When ScAuS2 (P3m1) is calculated with optB88-vdW, the formation energy per atom is -1.23 eV per atom.

We ran r2SCAN+D3(BJ)-ATM on La3As2 (C2/m) and found that its calculated bandgap energy is 0.00 eV.

We ran r²SCAN on Ta4BN (I-4m2) and found that its formation energy per atom is -0.58 eV per atom.

When Zn3Cd2S2Se3 (R3m) (+2% equibiaxial strain in (11-20), other strain components zero) is calculated with AM05, the calculated bandgap energy is 0.57 eV.

We ran r2SCAN+rVV10 on PdRu2Hf3 (P4/mmm) and found that its calculated bandgap energy is 0.00 eV.

When K2SnF6 (P-31m) is calculated with r²SCAN, the formation energy per atom is -2.96 eV per atom.

We ran WC on antimony (P4/mmm) and found that its calculated bandgap energy is 0.00 eV. As measured, Sb (amorphous) has a band gap of 0.1 eV.

When AuAg3Ca2 (R-3m) is calculated with PET-OMat-S (machine-learned potential), the volume is 22.5 Å³/atom.

We ran PET-OMat-S (machine-learned potential) on GaMo2Ti (P4/mmm) and found that its lowest Γ-point phonon frequency excluding acoustic modes (imaginary reported as negative) is 178.7 cm^-1.

When Ba2Pt3 (R-3m) is calculated with HSE06, the lowest Γ-point phonon frequency excluding acoustic modes (imaginary reported as negative) is 42.69 cm^-1.

When iodyl fluoride (Cc) is calculated with LDA (remark: doubtful: it relaxed to a cell whose proportions differ from the given one's by over 8%; without LO-TO splitting), the highest optical phonon frequency at Γ is 748 cm^-1.

When ScBa2O3F (P4/nmm) is calculated with HSEsol, the volume is 16.2 Å³/atom.

When Co4CaSrGe4 (Cmmm) is calculated with r2SCAN+rVV10, the formation energy per atom is -0.39 eV per atom.

We ran PBEsol+SOC on HfMn2Cu2Zn (Imm2) (remark: doubtful: it includes the strain energy of another functional's geometry) and found that its enthalpy of mixing ΔH_mix from the F-43m end members HfCu4Zn and HfMn4Zn is 127.5 meV/atom.

We ran LDA on Ge2SnN4 (R3m) and found that its calculated bandgap energy is 1.04 eV.

We ran PET-OMat-S (machine-learned potential) on GeSi2 (P3m1) (uniaxial [0001] strain of -1.2%) and found that its volume is 21.2 Å³/atom.

When GaAlIn2As2Sb2 (Pm) (-3% biaxial strain parallel to (001)) is calculated with HSE06, the calculated bandgap energy is 0.35 eV.

We ran PBEsol on AlNiMnTi (F-43m) and found that its lowest Γ-point phonon frequency excluding acoustic modes (imaginary reported as negative) is 253.5 cm^-1.

When CuNaKAs (Ama2) is calculated with LDA, the volume is 22.8 Å³/atom.

We ran r²SCAN on Li2LuO6Cl (R-3) (at 8 GPa) and found that its lattice parameter along the a axis is 4.769 Å, its lattice constant c is 14.12 Å, its calculated density is 5.737 g/cm^3, its average nearest-neighbor distance is 1.750 Å and its average Cl-site bond length (6 nearest neighbors) is 1.654 Å.

We ran r²SCAN on InPd2Zr (P63/mmc) and found that its phonon contribution to the basal-plane electrical resistivity at 300 K is 22.18 uOhm cm, its c-axis electron-phonon resistivity at 300 K is 31.11 uOhm cm, its total EPC strength λ is 0.427 and its electronic MFP λ_e (T = 300 K) is 5.352 nm. Experiment gives InPd2Zr (Fm-3m) an electron–phonon coupling constant of 0.55 (polycrystal, by McMillan's formula, inverted McMillan formula from Tc and the Debye temperature).

When CsLaSe2 (P-3m1) is calculated with LDA, the directionally averaged hole effective mass (harmonic mean) is 0.605 m_e.

When NbHfF6 (Fm-3m) is calculated with LAK (remark: doubtful: a missing or small moment may come from starting with too little spin, or none), the calculated bandgap energy is 0.00 eV.

When GeO2 (Pbca) (on the lattice of TiO2) is calculated with HSE12, the calculated min. direct gap is 3.379 eV. When unstrained GeO2 (rutile, P42/mnm) is measured, the band gap is 4.68 eV (10 K, optical absorption).